DFT results

| Compound | Symmetry | System | Theory | Cell volume per atom [Å³/atom] | measured |
|---|---|---|---|---|---|
| cubic perovskite SrTiO<sub>3</sub> | - | - | MACE-MPA-0+D3(BJ) (machine-learned potential) | 12.0 | volume = 11.85 Å³/atom (diffraction) |
| tetragonal Al1 Na1 Si1 | P4/nmm, No. 129 | - | PET-OMat-S (machine-learned potential) | 21.0 | volume = 21.03 Å³/atom (diffraction) |
| hexagonal close-packed Rh | - | under 3 GPa pressure | rSCAN | 13.8 | Rh (Fm-3m) at ambient pressure: volume = 13.75 Å³/atom (diffraction) |
| orthorhombic Hf1 O8 Zr3 | Amm2, No. 38 | under 5 GPa pressure | DFT-PBE | 11.1 | - |
| monoclinic C2 N2 Nb3 Ta1 | Cm, No. 8 | +1% [010] uniaxial strain | DFT (LDA) | 12.4 | - |
| orthorhombic Ge1 O8 Si3 | Immm, No. 71 | biaxial ε<sub>∥</sub> = +3%, (010) plane | rigid-ion Morse (force field) | 8.9 | - |
| L12 YAl<sub>3</sub> | Pm-3m, No. 221 | - | DFT-PBEsol | 18.8 | - |
| Ga6P5As | P3m1 | - | DFT-PBEsol | 20.5 | - |
| hexagonal Si1 V3 | P6<sub>3</sub>/mmc, No. 194 | - | DFT-r2SCAN | 13.1 | Si1 V3 (Pm-3n): volume = 13.30 Å³/atom (diffraction) |
| trigonal Al1 C1 Ta1 Ti1 | P-3m1, No. 164 | ordered P-3m1 structure with 17% unlike-atom pairs | DFT-PBE | 14.2 | - |
| monoclinic As1 B2 In1 N2 | Cm, No. 8 | - | DFT-PBE | 16.9 | - |
| pyrite-type PtBi<sub>2</sub> | Pa-3, No. 205 | - | DFT-PBE | 26.6 | volume = 25.09 Å³/atom (diffraction) |
| monoclinic Cd3 Hg1 S3 Se1 | Pm, No. 6 | - | Stillinger-Weber (force field) | 25.6 | - |
| Ni7Al2Ga2 | P-6m2 | -3% biaxial strain in the (0001) plane | PET-OMat-S (machine-learned potential) | 11.8 | - |
| Al2Te3 | Cc | - | DFT (LDA) | 30.1 | - |
| rhombohedral Al1 Ga2 In2 Sb5 | R3m, No. 160 | biaxial ε<sub>∥</sub> = +0.75%, (0001) plane | DFT-r2SCAN | 31.9 | - |
| simple cubic Bi | Pm-3m, No. 221 | - | DFT-PBE | 35.2 | Bi (R-3m): volume = 35.39 Å³/atom (diffraction) |
| trigonal In1 O8 Sc1 V2 | P-3m1, No. 164 | - | PBE+U | 14.3 | - |
| trigonal Al10 Mo1 W1 | P312, No. 149 | -1.5% [11-20] uniaxial strain | PET-OMAD-S (machine-learned potential) | 15.0 | - |
| CaF2-type CoSi<sub>2</sub> | - | biaxial ε<sub>∥</sub> = -1.5%, (001) plane | DFT-PBE | 12.7 | unstrained CoSi2 (Fm-3m): volume = 12.87 Å³/atom (diffraction) |
| orthorhombic Ni1 P1 Sc1 | Pnma, No. 62 | - | PET-OMat-S (machine-learned potential) | 14.0 | - |
| rhombohedral Ga2 O3 | R3m, No. 160 | - | DFT-PBEsol | 10.3 | Ga2 O3 (C2/m): volume = 10.44 Å³/atom (273 K, diffraction) |
| hexagonal O4 Si1 Ti1 | P6<sub>3</sub>mc, No. 186 | biaxial ε<sub>∥</sub> = -0.5%, (0001) plane | DFT-PBE | 20.9 | - |
| tetragonal Ag2 Ge1 S4 Zn1 | I-4, No. 82 | biaxial ε<sub>∥</sub> = -1.5%, (001) plane | DFT (LDA) | 20.0 | - |
| rock-salt TiN | Fm-3m, No. 225 | - | DFT-r2SCAN | 9.5 | volume = 9.51 Å³/atom (diffraction) |
| rhombohedral In2 N5 Sc2 Y1 | R-3m, No. 166 | ordered R-3m structure with 25% unlike-atom pairs | PET-OMat-S (machine-learned potential) | 12.7 | - |
| rhombohedral Al2 As1 P1 | R3m, No. 160 | biaxial ε<sub>∥</sub> = -1%, (0001) plane | SevenNet-l3i5 (machine-learned potential) | 21.7 | - |
| rhombohedral N2 Ti1 Zr1 | R-3m, No. 166 | - | DFT-PBEsol | 10.6 | - |
| fluorite-type SnO<sub>2</sub> | - | - | DFT (LDA) | 10.7 | SnO2 (P42/mnm): volume = 11.92 Å³/atom (diffraction) |
| monoclinic Nb1 O5 Ta1 | Pm, No. 6 | +1% [001] uniaxial strain | PET-OMat-S (machine-learned potential) | 14.3 | - |
| marcasite RuP<sub>2</sub> | - | - | DFT-PBEsol | 14.3 | volume = 14.42 Å³/atom (diffraction) |
| trigonal Ga1 In3 N4 | P3m1, No. 156 | - | WC | 14.5 | - |